Calculated properties

Calculations on NaLiAg₂Sr₂S₄ [Cm] with DFT (PBEsol) yield a V/N of 21.5 A^3/atom.
With DFT (PBEsol), we obtain for Cu4Co4Pt2MnNi [I4/mmm] a V/N of 11.9 A^3/atom.
In experiments on CuNi2Sn (Fm-3m), the volume is 13.05 Å³/atom (diffraction). Calculations on CuNi₂Sn [P4/mmm] with DFT (r2SCAN) yield a V/N of 12.9 A^3/atom.
Calculations on SrTa₂S₆ [P3̄1m] with DFT (r2SCAN) yield a V/N of 24.9 A^3/atom.
Calculations on Ag₃PdNi [P2/m] (at 4 GPa) with HSE12 (remark: doubtful: the cell isn't fully relaxed) yield a V/N of 15.6 A^3/atom.
Calculations on orthorhombic SrCuO₂ with HISS yield a V/N of 13.7 A^3/atom.
With GFN1-xTB (tight binding), we obtain for InAl₃P₃As [Amm2] a V/N of 22.7 A^3/atom.
With DFT (PBEsol), we obtain for Ta₂VCN₂ [Pm] a V/N of 10.7 A^3/atom.
With HSEsol, we obtain for Mg₂Cd₂STe₃ [Cm] (at 0.5 GPa) a V/N of 30.3 A^3/atom.
With r²SCAN+D3(BJ), we obtain for Hf2VS2Se4 [P3m1] a V/N of 22.7 A^3/atom.
Calculations on MgIr3 [Imm2] with MACE-MPA-0 (machine-learned potential) yield a V/N of 14.7 A^3/atom.
Calculations on BaPdO₃ [P6₃mc] with PET-OMat-S (machine-learned potential) yield a V/N of 15.8 A^3/atom.
Calculations on Ta₄W [R3̄m] with optB86b-vdW yield a V/N of 17.5 A^3/atom.
Calculations on Fe₆Ni₃Si₂Ge [Imm2] with hybrid DFT (HSE06) yield a V/N of 11.6 A^3/atom.
Calculations on L11 CuNi with DFT (PBEsol) yield a V/N of 10.8 A^3/atom.
With DFT (r2SCAN), we obtain for LiFe2IO6 [R3] a V/N of 11.4 A^3/atom.